Computed values

We ran r²SCAN on orthorhombic CuCrTiS4 (Imma, #74) (+1% biaxial strain in the (100) plane) and found that its net magnetization is 0.43 Bohr magnetons per atom.

When orthorhombic ZrTi2V2N5 (Immm, #71) is calculated with GGA-PBE, the computed electronic band gap is 0.00 eV.

We ran GGA-PBE on monoclinic PtNiCu2 (C2/m, #12) (+3% biaxial strain in the (010) plane) and found that its electronic density of states at the Fermi level N(E_F) is 0.613 states/eV per atom, its Fermi-surface average of v_F is 4.526 10⁵ m/s, its strain-induced change in total energy is 21.55 meV atom⁻¹ and its mean in-plane stress σ_∥ (positive = tensile) is 8.671 GPa.

We ran GGA-PBE on monoclinic La4PdCuO8 (C2/m, #12) and found that its atomic volume is 15.5 A^3/atom.

When Sn3Si5 (Pm) is calculated with LAK (remark: doubtful: it includes the strain energy of another functional's geometry), the E_form is 0.17 eV/atom.

When tetragonal CsNaHI (P4mm, #99) is calculated with GGA-PBE, the atomic volume is 38.1 A^3/atom.

When hcp Co (P6_3/mmc, #194) is calculated with LDA, the DOS near E_F (about ±0.2 eV) is 0.845 states/eV per atom, the spin polarisation in the vicinity of the Fermi level is -61.95 % and the largest local spin magnetic moment μ_spin is 1.610 μ_B. Experiment gives it an ordered moment of 1.71 μB (powder, for Co).

We ran GGA-PBE on monoclinic TaNbAsP (Pc, #7) (+1.6% biaxial strain in the (010) plane, other dimensions held) and found that its strain-induced change in total energy is 11.21 meV atom⁻¹ and its mean in-plane stress σ_∥ (positive = tensile) is 6.628 GPa.

We ran PBE+D3(BJ) on γ-GaSe (R3m, #160) (-3% biaxial strain in the (0001) plane) and found that its strain-induced change in total energy is 16.83 meV atom⁻¹ and its mean in-plane stress σ_∥ (positive = tensile) is -3.748 GPa.

When rhombohedral ordered In0.5Al0.5N (R3m, #160) is calculated with HSE06, the computed minimum direct band gap is 1.941 eV. As measured, In0.5Al0.5N (alloy, wurtzite, P63mc) has an optical gap of 2.56 eV (film, sputtered on sapphire, degenerate n-type 10^20-10^21 cm-3, Burstein-Moss shifted).

We ran MACE-MPA-0 (machine-learned potential) on trigonal CoAl2 (P-3m1, #164) (at 8 GPa) and found that its atomic volume is 12.8 A^3/atom.

When CoAgAl2 (P4/mmm) (-2% biaxial strain in the (001) plane) is calculated with GGA-PBEsol, the net magnetization is 0.11 Bohr magnetons per atom.

We ran GGA-PBEsol on trigonal FeCoPd (P3m1, #156) (+1% uniaxial strain along [0001]) and found that its lattice parameter along the a axis is 2.621 Å, its cell parameter along the c axis is 6.235 Å, its ρ is 9.898 g cm⁻³, its ⟨d_NN⟩ is 2.495 Å, its shortest Fe nearest-neighbour distance is 2.432 Å and its largest Fe–ligand distance in the first coordination shell is 2.636 Å.

When 1T-SnS2 is calculated with PBE+D3(BJ), the static dielectric constant is 15.4. When it is measured, the static permittivity is 6.2 (along c, infrared reflectivity).

We ran SevenNet-0 (machine-learned potential) on TiVCr2C2 (P4mm) (remark: without LO-TO splitting) and found that its ω_max(Γ) is 836 1/cm.

We ran GGA-PBEsol on CaMnPb (P4/nmm) (on the lattice of CaMnSn) and found that its computed electronic band gap is 0.00 eV.

When tetragonal WSe3 (P4/ncc, #130) is calculated with HSE06, the computed minimum direct band gap is 0.938 eV.

We ran PET-OMat-S (machine-learned potential) on tetragonal LaAgCoGe2 (I-4m2, #119) and found that its Hill-averaged shear modulus G_H is 46.52 GPa, its Young's modulus (Voigt–Reuss–Hill average) is 119.1 GPa, its C11 is 143.6 GPa, its C12 is 56.14 GPa, its C13 is 68.76 GPa and its C33 is 135.7 GPa.

When a two-dimensional crystal of ordered Mo0.5W0.5Te2 (+1.5% biaxial strain in its plane) is calculated with GGA-PBE, the valence band maximum below the vacuum level is 4.78 eV.

We ran LDA on trigonal ordered ZnSe0.5Te0.5 (P3m1, #156) and found that its E_form is -0.36 eV/atom.

We ran GGA-PBEsol on moissanite-6H (SiC) (started as P63mc (form 2)) and found that its computed electronic band gap is 1.91 eV. Experiment gives it a band gap of 2.9 eV (6H).

When Ga7N2P5 (R3m) (+1% biaxial strain in the (0001) plane) is calculated with GFN1-xTB (tight binding), the strain-induced change in total energy is 1.920 meV atom⁻¹ and the mean in-plane stress σ_∥ (positive = tensile) is 1.516 GPa.

When rhombohedral MgZnHfSnO6 (R3, #146) (-1.2% uniaxial strain along [0001]) is calculated with SCAN, the strain-induced change in total energy is 1.192 meV atom⁻¹ and the σ_uniaxial (tensile > 0) is -2.620 GPa.

We ran LDA on orthorhombic FeCoB (Ima2, #46) (+1.5% biaxial strain in the (001) plane) and found that its lattice parameter along the a axis is 4.170 Å, its lattice constant b is 4.995 Å, its cell parameter along the c axis is 4.854 Å, its ρ is 8.251 g cm⁻³, its ⟨d_NN⟩ is 2.094 Å and its shortest Co nearest-neighbour distance is 2.088 Å.

When orthorhombic BaSi (Cmcm, #63) (-3% biaxial strain in the (001) plane) is calculated with GGA-PBE, the strain-induced change in total energy is 14.12 meV atom⁻¹ and the mean in-plane stress σ_∥ (positive = tensile) is -2.514 GPa.

When rhombohedral TiSeTe (R3m, #160) (on the lattice of MoSeTe) is calculated with PBE+D3(BJ), the DOS near E_F (about ±0.2 eV) is 0.817 states/eV per atom and the Fermi-surface average of v_F is 2.722 10⁵ m/s.

We ran r²SCAN on monoclinic MgBiSbSe4 (C2/m, #12) (remark: doubtful: it includes the strain energy of another functional's geometry) and found that its E_form is -0.68 eV/atom.

When trigonal Ag3Bi2SbSe6 (P-3m1, #164) is calculated with r²SCAN, the atomic volume is 24.5 A^3/atom.

We ran PBE+D3(BJ) on trigonal ordered WS1.5Se0.5 (P3m1, #156) and found that its lattice parameter along the a axis is 3.184 Å, its cell parameter along the c axis is 12.29 Å, its ρ is 8.352 g cm⁻³, its ⟨d_NN⟩ is 2.430 Å, its shortest S nearest-neighbour distance is 2.406 Å and its largest S–ligand distance in the first coordination shell is 2.414 Å.

When monoclinic WMoGeSi3 (Cm, #8) (+4.5% uniaxial strain along [100], other dimensions held) is calculated with PET-OMat-S (machine-learned potential), the strain-induced change in total energy is 32.50 meV atom⁻¹ and the σ_uniaxial (tensile > 0) is 15.51 GPa.

We ran HSE06 on orthorhombic CrO3 (Ama2, #40) and found that its computed minimum direct band gap is 3.443 eV. When it is measured, the optical gap is 2.0 eV (crystalline).

When hexagonal Mg3Ir (P6_3/mmc, #194) (+1.5% biaxial strain in the (0001) plane) is calculated with GGA-PBEsol, the strain along the (0001) plane normal is -0.578 %.